Simulation summary

We ran r²SCAN+rVV10 on Ba3AgSn3 (space group Imm2) and found that its atomic volume is 36.6 Å³/atom. We ran DFT (PBEsol) on C15 HfNi₂ (space group Fd3̄m) and found that its atomic volume is 13.3 Å³/atom. Experiment gives it a volume of 13.72 Å³/atom (diffraction). When Sr₂Sc₂Sn₂O (space group I4/mmm) is calculated with r²SCAN+rVV10, the atomic volume is 24.9 Å³/atom. We ran hybrid DFT (HSE06) on Ba₃SrTa₂O₉ (space group P3̄m1) and found that its atomic volume is 15.6 Å³/atom. In the lab, Ba3SrTa2O9 (P63/mmc) shows a volume of 16.34 Å³/atom (diffraction). We ran DFT (r2SCAN) on RaSr11V24O72 (space group Pm) and found that its atomic volume is 12.6 Å³/atom. We ran DFT (r2SCAN) on Ge₂OsSi₂₁O₄₈ (space group P1) and found that its atomic volume is 12.8 Å³/atom. We ran DFT (r2SCAN) on TaBe₃ (space group R3̄m) and found that its atomic volume is 10.4 Å³/atom. We ran DFT (r2SCAN) on ZrZn₂Ga (space group P4/mmm) and found that its atomic volume is 16.4 Å³/atom. When Ag₂MgGeO₄ (space group Pc) is calculated with DFT (r2SCAN), the atomic volume is 13.8 Å³/atom. We ran DFT (r2SCAN) on ScNi₂Sb₂ (space group P4/nmm) and found that its atomic volume is 18.7 Å³/atom. We ran r²SCAN+U on ErMnO3 (space group Pnma) and found that its atomic volume is 11.1 Å³/atom. In experiments on ErMnO3 (P63cm), the volume is 12.32 Å³/atom (293 K, diffraction). When D022 TaPd₃ is calculated with DFT (LDA), the atomic volume is 14.6 Å³/atom. As measured, it has a volume of 15.01 Å³/atom (diffraction). When Mn2Co2GaGe (space group Pmc21) is calculated with DFT (r2SCAN), the atomic volume is 12.7 Å³/atom. We ran r²SCAN+rVV10 on Ba₅In₂O₂ (space group C2/m) and found that its atomic volume is 34.2 Å³/atom. We ran DFT (r2SCAN) on Mg2Ag5Sn (space group Pbam) and found that its atomic volume is 18.4 Å³/atom. When Sc₂ZrAg₂Cd (space group P4/mmm) is calculated with DFT (r2SCAN), the atomic volume is 20.6 Å³/atom. We ran DFT (r2SCAN) on Li₂SrCoO₄ (space group I4̄2m) and found that its atomic volume is 11.7 Å³/atom. When HfTaN (space group P3̄m1) is calculated with DFT (r2SCAN), the atomic volume is 14.3 Å³/atom. When GeSb₂Se₄ (space group R3m) is calculated with HSE06+D3, the atomic volume is 25.0 Å³/atom. When BiNb₃O₉ (space group P2₁/m) is calculated with r²SCANh, the atomic volume is 12.8 Å³/atom. We ran r²SCAN+rVV10 on LiAlSe2 (space group Pna21) and found that its atomic volume is 23.0 Å³/atom. We ran r²SCANh on Sr₁₅SnGe₁₆O₄₈ (space group I4mm) and found that its atomic volume is 10.9 Å³/atom. When GdNb2O6 (space group P-1) is calculated with r²SCAN+rVV10, the atomic volume is 13.6 Å³/atom. We ran DFT (r2SCAN) on Sr₂Ge₂Bi (space group Cmmm) and found that its atomic volume is 29.0 Å³/atom. When AuGa2 (space group Fm-3m) is calculated with DFT (r2SCAN), the atomic volume is 18.9 Å³/atom. Experimentally, it has a volume of 18.57 Å³/atom (diffraction). When CoAuTe4 (space group P2/m) is calculated with DFT (r2SCAN), the atomic volume is 26.3 Å³/atom. When YMg₃Ga₂ (space group P6̄2m) is calculated with DFT (r2SCAN), the atomic volume is 21.0 Å³/atom. We ran DFT (r2SCAN) on LaPd₄Au₂ (space group I4/mmm) and found that its atomic volume is 18.3 Å³/atom. We ran r²SCAN+U on Cs₂WF₇ (space group Pnma) and found that its atomic volume is 20.3 Å³/atom. When alpha-tin(II) pyrophosphate (space group P2₁/c) is calculated with hybrid DFT (HSE06), the atomic volume is 16.3 Å³/atom. Experimentally, Sn2P2O7 (P-1) has a volume of 15.01 Å³/atom (93 K, diffraction). We ran DFT (r2SCAN) on Mg8HfPd40Sb7 (space group I4/mmm) and found that its atomic volume is 16.9 Å³/atom. We ran DFT (r2SCAN) on LaCu₁₁Al (space group C2/m) and found that its atomic volume is 13.6 Å³/atom.